Simulation summary

skutterudite CeOs4P12
functional: revPBE+D3
enthalpy of formation: -0.76 eV atom⁻¹

Heusler Co2TiSi
functional: BLYP
enthalpy of formation: -0.52 eV atom⁻¹
experiment: formation enthalpy = -245.6 kJ/mol, or -0.6364 eV/atom (powder, 298 K, high-temperature direct synthesis calorimetry)

triclinic RuP4
functional: r2SCAN+D3
enthalpy of formation: -0.56 eV atom⁻¹

NaBrO3 (space group P213)
functional: r2SCANh
enthalpy of formation: -0.58 eV atom⁻¹
experiment: formation enthalpy = -334.1 kJ/mol (298.15 K, National Bureau of Standards evaluation of thermochemical measurements)